PBE+U gives CoO14P4V2 (P-1) a volume of 12.1 Å3/atom.
DFT (PBEsol) predicts that SnSiGe2 (P31m) has a volume of 24.9 Å3/atom.
PET-OMat-S (machine-learned potential) gives SnSi6C7 (R3m) a volume of 11.3 Å3/atom.
DFT-LDA predicts that CaNb2O6Sr (P4/mmm) has a volume of 12.5 Å3/atom.
Stillinger-Weber (force field) gives Cd2SeTe (R3m) a volume of 30.7 Å3/atom.
PET-MAD-S 1.6 (machine-learned potential) predicts that AlInO3 (R32) (under uniaxial strain of +2.25% in the [1-100] direction) has a volume of 10.6 Å3/atom.
r2SCAN+D3(BJ)-ATM gives Hg4Se3Te (P3m1) a volume of 30.6 Å3/atom.
optB86b-vdW predicts that SiSn (Pmma) (ε_biax = -2.4% in the (001) plane) has a volume of 26.4 Å3/atom.
DFT (PBE) gives dititanium nitride (R-3m) a volume of 12.6 Å3/atom. Measurements on Ti2N (I41/amd) find a volume of 12.58 Å³/atom (diffraction).
PET-OMat-S+D3(BJ) (machine-learned potential) predicts that cadmoselite (cadmium selenide) (under uniaxial strain of -0.5% in the [0001] direction) has a volume of 28.7 Å3/atom. In experiments on unstrained CdSe (P63mc), the volume is 28.05 Å³/atom (diffraction).
PW91 predicts that Br6Cs5Rb (P2/m) (under uniaxial strain of -2.4% in the [100] direction) has a volume of 39.9 Å3/atom.
r2SCAN meta-GGA gives HfS4Sn (Imma) a volume of 23.6 Å3/atom.